First-principles data

DFT-PBEsol gives monoclinic InSc2Y3N6 (Cm) a formation energy of -1.58 eV per atom.
SevenNet-l3i5 (machine-learned potential) gives α-quartz GeO2 (P3121) a formation energy of -1.61 eV per atom. In the lab, it shows a formation enthalpy of -550 kJ/mol, or -1.9 eV/atom (298 K, thermochemical tables).
DFT-PBE predicts that cubic Laves phase Al2La (Fd-3m) has a formation energy of -0.51 eV per atom. Measurements on it find a formation enthalpy of -36 kcal/mol (298 K).
r2SCAN+D3(BJ) predicts that a nanosheet of monoclinic ordered W0.5Mo0.5S1.25Se0.75 (Cm) (1 layer) has a formation energy of -0.80 eV per atom.
PBE+D2 predicts that rhombohedral Zn6S4TeSe (R3) (remark: doubtful: it includes the strain energy of another functional's geometry) has a formation energy of -0.70 eV per atom.
DFT-r2SCAN gives Nb3V3As2 (R32) a formation energy of -0.42 eV per atom.
DFT-PBEsol gives monoclinic W2VSi6 (C2/m) a formation energy of -0.49 eV per atom.
optB88-vdW predicts that a nanosheet of trigonal ZrSeTe (P3m1) (1 layer) (remark: doubtful: it includes the strain energy of another functional's geometry) has a formation energy of -1.06 eV per atom.